Compound & Symmetry & Functional & Remark & Enthalpy of formation [eV/atom] & measured \\
\hline
Al1 Sr5 Zn4 & P4/mmm & PBEsol & - & -0.12 & - \\
WTa3Si2Ge2 & Pm & rSCAN & doubtful: it includes the strain energy of another functional's geometry & -0.12 & - \\
Ce1 O3 Sr1 & P3m1 & PBE & - & -3.12 & Ce1 O3 Sr1 (Pnma): formation enthalpy = -1687 kJ/mol (298.15 K, solution calorimetry in HCl + KI) \\
SiO2 & Cm & LDA & doubtful: it includes the strain energy of another functional's geometry & -3.01 & SiO2 (cristobalite): formation enthalpy = -909.5 kJ/mol (298 K) \\